Calculated properties

PET-OMAD-S (machine-learned potential) predicts that B5N2P3 [Imm2] (+3% biaxial strain in the (010) plane, other dimensions held) has an energy relative to the unstrained structure of 26.84 meV atom⁻¹ and a mean in-plane normal stress in the tension-positive convention of 14.64 GPa. HSE06@PBE predicts that Mg6Zn2Te7Se [Imm2] (-0.75% biaxial strain in the (001) plane) has a calculated minimum vertical band gap of 1.113 eV. LDA (VWN) gives monoclinic InSe an effective mass of electrons of 0.19 m_0. When InSe (phase not stated) is measured, the electron mass is 0.143 m_e. PBEsol gives hexagonal WN [P-6m2, no. 187] (-0.75% isotropic strain within the (0001) plane) a DOS near EF (about ±0.2 eV) of 0.496 states/eV per atom, a mean Fermi speed of 7.298 10⁵ m/s, an energy relative to the unstrained structure of 2.270 meV atom⁻¹ and a mean in-plane normal stress in the tension-positive convention of -4.925 GPa. r²SCAN gives W2NbCN2 [P3m1, no. 156] (remark: doubtful: it includes the strain energy of another functional's geometry) a heat of formation of -0.54 eV atom⁻¹. PBEsol gives MnFe2 [C2/m, no. 12] (+1.5% (001) biaxial strain, out-of-plane dimension fixed) a total magnetic moment per atom of 0.00 μB/atom. PBE0@PBE predicts that Mg2Pt3O8 [R-3m] has a calculated energy gap of 4.18 eV. PBEsol predicts that MnFeNi [I4mm, no. 107] has a DOS near EF (about ±0.4 eV) of 1.235 states/eV per atom and a maximum spin magnetic moment on a single atom of 2.110 Bohr magnetons. PBEsol gives CoCu3 [Cmmm, no. 65] (under uniaxial strain of +1% in the [100] direction) a calculated energy gap of 0.00 eV. PBE predicts that CaCo6Ge3Si3 [P-6m2, no. 187] (pressure: 3 GPa) has a mean atomic volume of 12.7 Å^3/atom. r²SCAN gives LiCrRu2 [Fm-3m, no. 225] (+1% isotropic strain within the (001) plane) a DOS near EF (about ±0.2 eV) of 0.769 states/eV per atom, a mean Fermi speed of 3.689 10⁵ m/s, an energy relative to the unstrained structure of 1.997 meV atom⁻¹ and a mean in-plane normal stress in the tension-positive convention of 3.091 GPa. LDA gives Li2AuGa [F-43m, no. 216] (remark: without LO-TO splitting) a highest phonon wavenumber at q = 0 (without LO–TO splitting) of 410 1/cm. SevenNet-0 (machine-learned potential) gives Co2RuSi6 [P-3m1, no. 164] a mean atomic volume of 13.6 Å^3/atom. PBE gives SnGe2SiO8 [Cmm2, no. 35] (-1% isotropic strain within the (001) plane) a directional harmonic mean hole mass ⟨1/mh*⟩⁻¹ of 1.409 m_0, an energy relative to the unstrained structure of 2.466 meV atom⁻¹ and a mean in-plane normal stress in the tension-positive convention of -3.567 GPa. LDA predicts that Fe3Co2Ni [P4/mmm] (remark: doubtful: it includes the strain energy of another functional's geometry) has a heat of formation of 0.06 eV atom⁻¹. LDA gives CSi7 [Amm2] (+2.4% biaxial strain in the (100) plane) a DOS near EF (about ±0.2 eV) of 0.097 states/eV per atom, an energy relative to the unstrained structure of 14.70 meV atom⁻¹ and a mean in-plane normal stress in the tension-positive convention of 5.620 GPa. PBE gives ordered Zr0.5Ti0.5N [P4/mmm, no. 123] (+2.4% (001) biaxial strain, out-of-plane dimension fixed) a DOS near EF (about ±0.2 eV) of 0.460 states/eV per atom, a mean Fermi speed of 6.749 10⁵ m/s, an energy relative to the unstrained structure of 22.28 meV atom⁻¹ and a mean in-plane normal stress in the tension-positive convention of 12.97 GPa. MACE-MPA-0 (machine-learned potential) predicts that Nb7MoN8 [Pmm2, no. 25] has a compression modulus of 296 GPa. optB88-vdW predicts that NbSbBr [R3m, no. 160] (keeping the NbSbCl lattice) has a DOS near EF (about ±0.2 eV) of 0.577 states/eV per atom and a mean Fermi speed of 3.970 10⁵ m/s. HSE06 predicts that Cd2SSe [P4/mmm] has a calculated energy gap of 0.49 eV. MACE-MPA-0 (machine-learned potential) gives Fe2Co2PtNi [P4mm] (-2.4% biaxial strain in the (001) plane) a mean atomic volume of 12.1 Å^3/atom. PBE+D3(BJ) gives Cd2AsBr [P3m1] (remark: doubtful: the cell is unstable against strain in DFT) an elastic stiffness c11 of 40.77 GPa, an elastic stiffness c12 of 55.38 GPa, an elastic stiffness c13 of 13.27 GPa, an elastic stiffness c33 of 36.01 GPa and an elastic stiffness c44 of 3.98 GPa. PBE predicts that MgZnHf2O6 [R3, no. 146] (remark: doubtful) has a mean atomic volume of 11.9 Å^3/atom. PBE gives ScLuTa2O8 [Imm2, no. 44] a D_calc of 7.823 g/cm^3, an avg. NN distance rNN of 2.004 Å, a lattice constant a of 6.828 Å, a lattice constant b of 6.870 Å, a cell length c of 6.424 Å and an average of the 6 shortest interatomic distances from the Lu site of 2.186 Å. PBEsol gives ZrMoO5 [I4mm] a mean atomic volume of 19.3 Å^3/atom. PBE predicts that YScV2O6 [P-3m1] has a heat of formation of -2.86 eV atom⁻¹. LDA predicts that θ-Al2O3 [C2/m, no. 12] has a directional harmonic mean hole mass ⟨1/mh*⟩⁻¹ of 3.897 m_0. PBEsol gives ReO3-type AlF3 (-3% (001) biaxial strain, out-of-plane dimension fixed) an effective mass of electrons of 0.56 m_0. vdW-DF-C09 predicts that Sr2RuNbO6 [P4/mmm, no. 123] (remark: doubtful) has a total magnetic moment per atom of 0.07 μB/atom. PBEsol gives TaNbO5 [P1, no. 1] a calculated minimum vertical band gap of 2.799 eV. LDA predicts that cubic BaZrO3 [Pm-3m] has a mean atomic volume of 14.4 Å^3/atom. Experimentally, it has a volume of 14.73 Å³/atom (diffraction). Stillinger-Weber (force field) predicts that ordered CdS0.6Se0.4 [R3m, no. 160] ([0001] axis strained by +1.5%, remaining dimensions unchanged) has an energy relative to the unstrained structure of 2.048 meV atom⁻¹ and an axial stress under uniaxial loading (tensile positive) of 1.658 GPa.